Simulation summary

In experiments on Al2O3 (corundum, R-3c), the highest zone-centre phonon is 751 cm⁻¹ (ceramic, Raman backscattering).
Task: estimate the HSE06 hybrid DFT result for Al2O3 (C2/c).
Answer: HSE06-calculated scattering efficiency S of the strongest Raman band above 50 cm⁻¹ 4.2 10⁻⁹ per cm and steradian, total Raman scattering efficiency above 50 cm⁻¹ (HSE06, LO modes excluded) 28.7 10⁻⁹ per cm and steradian, area of the most intense Raman band as a percentage of the total spectral area (HSE06) 15 % and frequency of the highest optical mode at Γ calculated with the HSE06 hybrid functional, neglecting LO–TO splitting 913 cm⁻¹